PdCrO2 [C2/m]; HSE03; magnetic moment per atom: 0.00 μB/atom
rutile titanium(IV) oxide [P42/mnm], -3% biaxial strain in (001), no Poisson relaxation; GFN1-xTB (tight binding) (remark: without LO-TO splitting); highest Γ-point phonon frequency: 751 cm^-1 [lab value: unstrained TiO2 (rutile, P42/mnm): highest zone-centre phonon 24.78 THz (B2g mode, Raman scattering)]
corundum-type dititanium trioxide [R-3c], +2% (0001) biaxial strain; DFT-PBEsol; strain along the (0001) plane normal: -2.086 %
Ba3HfSn2O9 [P4/mmm], lattice parameters set to Sr3HfSn2O9 values; DFT-PBEsol; average nearest-neighbour interatomic distance: 2.202 angstrom; mean bond length between the Ba site and its 12 nearest neighbours: 2.881 angstrom
Mg2Hg4Se3Te3 [P3m1]; MACE-MPA-0+D3(BJ) (machine-learned potential); minimum optical phonon frequency ω_min at the Γ point (imaginary modes negative): 15.55 cm^-1
β-trisilicon tetranitride [P63/m], -1.6% (10-10) biaxial strain; DFT-PBEsol; unit cell dimension c: 2.864 angstrom; ρ_calc: 3.245 g cm⁻³; average nearest-neighbour interatomic distance: 1.724 angstrom; minimum distance from Si to its nearest neighbors: 1.722 angstrom; maximum first-shell bond length around silicon: 1.740 angstrom; strain along the (10-10) plane normal: 1.189 % [lab value: unstrained Si3N4 (β, P63/m): a = 7.604, c = 2.908 Å, density 3.1 g/cm³ (ceramic, hot-pressed)]
InAl2BN4 [P3m1]; DFT (LDA) (remark: doubtful: it includes the strain energy of another functional's geometry); formation enthalpy: -0.21 eV atom⁻¹
TiGeSi [Fdd2], -1.6% (001) biaxial strain; DFT-r2SCAN; density of electronic states g(E) within roughly 0.2 eV on either side of the Fermi level: 0.326 states/eV per atom
Ge7C [Amm2]; DFT-PBE; V/N: 20.8 Å³ per atom
Sn2PbSi [P3m1]; PET-OMAD-S (machine-learned potential) (remark: without LO-TO splitting); highest Γ-point phonon frequency: 400 cm^-1
In3AlO6 [R3], -2.4% biaxial strain in the (10-10) plane; MACE-MPA-0 (machine-learned potential); V/N: 11.6 Å³ per atom
TaPt2Si3 [Pmc21]; PET-OMat-S (machine-learned potential); shear modulus (VRH average): 79.14 GPa; VRH Young's modulus: 205.8 GPa; ν_H: 0.300; polycrystalline P-wave velocity: 4.874 km/s; isotropic aggregate V_S: 2.604 km/s; θ_D^el: 347.0 K
K2TaAsO6 [Fm-3m]; DFT-PBEsol (remark: doubtful); m_h* (harmonic average over directions): 1.335 m₀
ZrVS4 [P-3m1]; PBE+D3(BJ); ρ_calc: 3.940 g cm⁻³; average nearest-neighbour interatomic distance: 2.460 angstrom; lattice parameter along the a axis: 3.448 angstrom; unit cell dimension c: 22.13 angstrom; mean bond length between the Zr site and its 6 nearest neighbours: 2.521 angstrom
Ga2TeS [P-6m2], +1.5% biaxial strain in (0001), no Poisson relaxation; PBE+D3(BJ); average nearest-neighbour interatomic distance: 2.488 angstrom; minimum distance from S to its nearest neighbors: 2.442 angstrom; maximum first-shell bond length around sulfur: 2.442 angstrom
GeTi2O6 [C2], lattice parameters set to HfTi2O6 values; DFT-PBEsol (remark: without LO-TO splitting); highest Γ-point phonon frequency: 877 cm^-1
BiSbSeTe2, nanosheet; MACE-MPA-0 (machine-learned potential); minimum optical phonon frequency ω_min at the Γ point (imaginary modes negative): 43.38 cm^-1
stannic sulfide, nanosheet; DFT (LDA); E_vac − E_CBM: 5.40 eV
NaFeMnO4 [Imma], +0.75% uniaxial strain along [001]; PET-OMat-S (machine-learned potential); strain energy: 0.157 meV/atom; uniaxial stress (tension positive): 0.610 GPa
Ti3GeO8 [C2]; rigid-ion Morse (force field) (remark: doubtful); V/N: 22.6 Å³ per atom
SiGe [Pmma]; DFT-PBE; calculated smallest direct gap: 0.594 eV
MgZn2O3 [P3m1], uniaxial strain ∥ [1-100]: -1%; PET-OMAD-S+D3(BJ) (machine-learned potential); strain energy: 0.403 meV/atom; uniaxial stress (tension positive): -1.100 GPa
rock-salt BaSe [Fm-3m]; DFT-r2SCAN; V/N: 36.7 Å³ per atom [lab value: volume 35.94 Å³/atom (diffraction)]
Co2Al5 [P63/mmc], +0.8% (0001) biaxial strain; WC; density of electronic states g(E) within roughly 0.4 eV on either side of the Fermi level: 0.276 states/eV per atom